First-principles data

Task: estimate the PET-OMat-S (machine-learned potential) result for ordered In₀.₅Al₀.₅As₀.₅Sb₀.₅ (R3m).
Answer: ΔHf -0.17 eV/atom

Q: What does PET-MAD-S 1.6 (machine-learned potential) give for PbSnAsBi (R3m)?
A: The ΔHf is 0.17 eV/atom.

Task: estimate the SevenNet-l3i5 (machine-learned potential) result for HfTi₂N₃ (P3̄m1).
Answer: ΔHf -1.76 eV/atom

Task: estimate the r²SCAN+rVV10 result for MoAg (Pm3̄m).
Answer: ΔHf 1.04 eV/atom

Q: What does PET-OMAD-S+D3(BJ) (machine-learned potential) give for ordered Hg₀.₅Zn₀.₅Se (P3m1) (P3m1 chemical order, 12% hetero-pairs)?
A: The ΔHf is -0.34 eV/atom.

Task: estimate the DFT (PBE) result for WSeO₆ (P4/mmm).
Answer: ΔHf -1.00 eV/atom

Task: estimate the PBE+D3(BJ) result for VReS₃Te (P3m1).
Answer: ΔHf -0.50 eV/atom

Q: What does DFT-LDA give for Mg2TiSiO6 (R-3) (R-3 order with 100% unlike pairs) (remark: doubtful: it includes the strain energy of another functional's geometry)?
A: The ΔHf is -3.16 eV/atom.

Q: What does r²SCAN+rVV10 give for GeSn4C5 (R3m) (remark: doubtful: it includes the strain energy of another functional's geometry)?
A: The ΔHf is 0.98 eV/atom.

Q: What does MACE-MPA-0 (machine-learned potential) give for AuAg₂Sb₃ (Fmm2)?
A: The ΔHf is 0.12 eV/atom.

Task: estimate the DFT (PBEsol) result for L12 TaIr3 (Pm-3m).
Answer: ΔHf -0.69 eV/atom

Q: What does DFT (PBEsol) give for NaTaO₃ (R3c)?
A: The ΔHf is -2.70 eV/atom.
As measured, NaTaO3 (orthorhombic perovskite, Pnma) has a formation enthalpy of -1378 kJ/mol (powder, 298 K, oxide melt solution calorimetry with thermochemical cycle).

Q: What does WC give for ordered Hf₀.₂₅Zr₀.₇₅S₂ (P4̄m2) (remark: doubtful: it includes the strain energy of another functional's geometry)?
A: The ΔHf is -1.41 eV/atom.

Q: What does DFT (PBE) give for RbLiS2 (P3m1) (remark: doubtful: it includes the strain energy of another functional's geometry)?
A: The ΔHf is -0.73 eV/atom.

Task: estimate the DFT (r2SCAN) result for Sr₅Hg₄Al (P4/mmm) (remark: doubtful: it includes the strain energy of another functional's geometry).
Answer: ΔHf -0.49 eV/atom

Q: What does RPBE give for Cs₂BaHfS₄ (P3̄m1)?
A: The ΔHf is -1.45 eV/atom.